DFT results

r2SCAN meta-GGA gives the Mn-Cu-Sn compound MnCuSn [#107] (P = 8 GPa) a volume of 15.3 Å³/atom.

MACE-MPA-0 (machine-learned potential) predicts that the mercury tin zinc telluride HgSnZn2Te4 [#12] has a volume of 27.4 Å³/atom.

vdW-DF-C09 gives the hafnium tantalum zirconium sulfide Hf2TaZrS8 [#156] a volume of 20.4 Å³/atom.

r²SCAN+D3(BJ)-ATM gives the niobium antimonide Nb3Sb2 [#166] a volume of 21.1 Å³/atom.

PET-OMat-S (machine-learned potential) predicts that ordered Mg0.25Zn0.75O [#6] has a volume of 12.4 Å³/atom.

HISS gives the Hf-Zr-Co-Sn compound Hf2Zr4CoSn2 [#38] a volume of 20.9 Å³/atom.

HSE06 hybrid DFT gives the calcium fluoride CaF2 [#225] (+1% [111] uniaxial strain) a volume of 13.7 Å³/atom. In the lab, unstrained CaF2 (Fm-3m) shows a volume of 13.59 Å³/atom (diffraction).

DFT-LDA predicts that the potassium aluminum selenide KAlSe2 [#122] (P = 4 GPa) has a volume of 23.7 Å³/atom.